First-principles data

[r2SCANh] PrAlO3 (praseodymium aluminum oxide) (space group R-3c): lattice constant a = 5.341 Å, lattice constant c = 12.967 Å; vs measured: a = 5.334, c = 12.97 Å
[DFT (PBE)] TiOBr (space group Pmmn) (remark: it relaxed far from the starting structure): lattice constant a = 3.395 Å, lattice constant b = 4.092 Å, lattice constant c = 9.041 Å; vs measured: a = 3.485 Å (short in-plane axis, on the paper's own axes)
[PBE+D3] cubic Laves phase MgCu2: lattice constant a = 6.910 Å; vs measured: a = 7.03 Å (C15 (Cu2Mg type))
[revPBE+D3] defect stannite HgIn2Te4: isotropic shear modulus = 15.4 GPa, isotropic Young's modulus = 39.8 GPa, isotropic Poisson's ratio = 0.289, elastic constant C11 = 44.4 GPa, elastic constant C12 = 29.4 GPa, elastic constant C13 = 23.8 GPa; vs measured: C11 = 43.1 GPa (defect stannite, single crystal, 77 K or room temperature, ultrasonic pulse superposition), C12 = 25.4 GPa (defect stannite, single crystal, ultrasonic pulse superposition), C13 = 21.8 GPa (defect stannite, single crystal, 77 K, ultrasonic)
[vdW-DF2] helvite (Be3Mn4Si3O12S): energy of formation = -2.52 eV/atom
[DFT (PBEsol)] SrMg3SiN4 (space group I4_1/a): lattice constant a = 11.510 Å, lattice constant c = 13.542 Å; vs measured: a = 11.495, c = 13.512 Å (293 K, diffraction)
[revPBE+D3] tetragonal ZrO2: lattice constant a = 3.599 Å, lattice constant c = 5.222 Å; vs measured: a = 5.11 Å (tetragonal, face-centred fluorite-type cell)
[DFT (PBE)] LaNiO2 (space group P4/mmm): bulk modulus = 147 GPa
[vdW-DF2] triclinic CuWO4 (space group P-1) (remark: in its own antiferromagnetic order): net moment = 0.00 μB/atom
[SCAN] 9R-BaRuO3 (space group R-3m) (remark: without LO-TO splitting): top optical phonon = 641 cm-1; vs measured: highest zone-centre phonon = 625 cm⁻¹ (9-layer polytype, single crystal, 300 K, Raman scattering)
[DFT (PBE)] CsB3O5 (space group P2_12_12_1): energy of formation = -2.42 eV/atom
[rVV10] InTe (indium telluride) (space group Fm-3m): energy of formation = -0.29 eV/atom; vs measured: InTe (I4/mcm): formation enthalpy = -17.2 kcal/mol (298 K)
[r2SCAN meta-GGA] Na2MnGe2Se6 (space group I4/mcm): theoretical band gap = 1.58 eV; vs measured: optical gap = 1.93 eV (an indirect gap, at an unstated temperature, by UV-vis-NIR spectroscopy)
[LAK] 413 MAX phase AlTi4N3: elastic constant C33 = 392 GPa, elastic constant C44 = 171 GPa, elastic constant C66 = 162 GPa
[BEEF-vdW] β-LiAl (space group Fd-3m): volume = 15.8 Å³/atom
[HSE06 hybrid DFT] rock-salt YbS (space group Fm-3m): energy of formation = -2.28 eV/atom; vs measured: formation enthalpy = -97.9 kcal/mol (298 K)